Task: estimate the r2SCAN meta-GGA result for a (11-20)-oriented surface of HfZrCN (R3m) (4.9 Å film).
Answer: electron work function 3.23 eV

Q: What does DFT (PBE) give for Sb4Se3Te3 (C2/m) (remark: without LO-TO splitting)?
A: The highest-frequency Γ mode without LO–TO splitting is 183 cm⁻¹.

Q: What does rigid-ion Morse (force field) give for a (010)-oriented surface of Al2GeSiO7 (Cm) (3.9 Å film)?
A: The γ_surf is 2.70 J/m^2.

Q: What does DFT-LDA give for LiInAg6O4 (R-3m)?
A: The average electron effective mass is 0.33 m₀.

Task: estimate the PET-OMat-S (machine-learned potential) result for ordered Sn1.5Si3.5C (Cm).
Answer: volume 18.7 Å3/atom

Task: estimate the Stillinger-Weber (force field) result for Cd12S9TeSe2 (P31m).
Answer: volume 26.0 Å3/atom

Task: estimate the DFT (PBE) result for a (010)-oriented surface of RuGeO4 (Cmmm) (9.5 Å film).
Answer: N(E) within ~0.2 eV of EF 0.561 states/eV per atom

Q: What does DFT-LDA give for a freestanding sheet of WSSe (R3m) (1 layer) (remark: doubtful: it includes the strain energy of another functional's geometry)?
A: The E_f is -0.75 eV per atom.

Q: What does DFT (PBE) give for the Sn_Ga defect (site 3 of 3) in ordered In0.25Ga0.75N (P3m1) (1 in 12) (remark: doubtful: it includes the strain energy of another functional's geometry)?
A: The substitution energy E_sub is 1.70 eV.

Q: What does RPBE give for the (100) surface of SnGeO4 (I-4m2) (3.9 Å film)?
A: The ionization potential is 7.45 eV.

Task: estimate the DFT-LDA result for the neutral As_i defect in ordered Ga0.2Al0.8P0.6As0.4 (Cm) (30-atom cell) (remark: doubtful).
Answer: net spin magnetic moment per cell 0.000 μ_B and maximum atom-resolved spin moment 0.000 μ_B

Q: What does HSE06 hybrid DFT give for a freestanding sheet of ordered In0.5Ga0.5Te (Pm) (1 layer)?
A: The calculated VBM–CBM gap is 2.19 eV.

Q: What does DFT (PBE) give for a (110)-oriented surface of MnCoPtNi (Pmm2) (6.4 Å film)?
A: The calculated VBM–CBM gap is 0.00 eV.

Q: What does MACE-MPA-0 (machine-learned potential) give for PdNiSi (P-62m)?
A: The E_f is -0.62 eV per atom.

Task: estimate the DFT (PBEsol) result for the Mn_Ni defect in D03 Fe3Ni (1 in 8).
Answer: unit cell dimension a 5.621 Å, mean distance between the dopant and its 8 nearest neighbours 2.417 Å and volume change per atom -0.332 %

Task: estimate the PBE+D3 result for the (110) surface of CuSe (F-43m) (7.6 Å film).
Answer: N(E) within ~0.2 eV of EF 0.846 states/eV per atom

Task: estimate the PET-MAD-S 1.6+D3(BJ) (machine-learned potential) result for ordered Rb2Se0.75S0.25 (Pm-3m).
Answer: E_f -1.29 eV per atom

Q: What does HSEsol give for the (010) surface of Al3As2Sb (Imm2) (18.6 Å film)?
A: The calculated VBM–CBM gap is 1.09 eV.

Q: What does DFT-LDA give for CdCl2-type CdBr2 (R-3m)?
A: The maximum zone-centre vibrational frequency of the computational cell is 177.8 cm⁻¹.

Q: What does PBE+D3 give for Li2H2SeO5 (P21)?
A: The volume is 11.1 Å3/atom.
Measurements on Li2H2SeO5 (P21) find a volume of 11.30 Å³/atom (293 K, diffraction).

Task: estimate the PBE+D3(BJ) result for ordered In0.5Ga0.5Se (Pm).
Answer: average layer-to-layer distance 8.149 Å

Q: What does DFT (PBE) give for the Te_Sb defect in AlSb (F-43m) (25% Te)?
A: The unit cell dimension a is 6.281 Å, the mean distance between the dopant and its 4 nearest neighbours is 2.781 Å and the volume change per atom is 2.409 %.

Task: estimate the r2SCAN meta-GGA result for W (Im-3m).
Answer: bulk modulus B 322 GPa
Experimentally, it has a bulk modulus of 311 GPa (bcc).

Task: estimate the DFT-LDA result for a freestanding sheet of Mo3Se2S4 (P1) (2 layers) (remark: doubtful).
Answer: ionization potential 5.45 eV

Q: What does DFT (PBE) give for the (11-20) surface of SnGeSeTe (R3m) (6.3 Å film)?
A: The γ_surf is 0.31 J/m^2.

Task: estimate the DFT (PBE) result for ordered Zn0.25Cd0.75S0.75Se0.25 (Amm2).
Answer: average electron effective mass 0.11 m₀

Q: What does DFT (PBEsol) give for a (010)-oriented surface of ordered PbSe0.5Te0.5 (Pmc2_1) (7.5 Å film)?
A: The γ_surf is 0.26 J/m^2.

Task: estimate the WC result for NbS (P-6m2) (remark: doubtful: it includes the strain energy of another functional's geometry).
Answer: E_f -1.08 eV per atom

Task: estimate the DFT-LDA result for a (11-20)-oriented surface of CrSi (P6_3/mmc) (8.3 Å film) (remark: doubtful: it includes the strain energy of another functional's geometry).
Answer: γ_surf 1.06 J/m^2

Q: What does DFT (PBEsol) give for a (11-20)-oriented surface of YAlO3 (R-3c) (8.0 Å film)?
A: The electron affinity (EA) is 2.47 eV.

Task: estimate the DFT (PBE) result for a (110)-oriented surface of W2Mo5 (C2/m) (4.3 Å film).
Answer: N(E) within ~0.2 eV of EF 1.163 states/eV per atom

Q: What does optB88-vdW give for Ti2NbAl9 (C2/m)?
A: The N(E) within ~0.4 eV of EF is 0.365 states/eV per atom.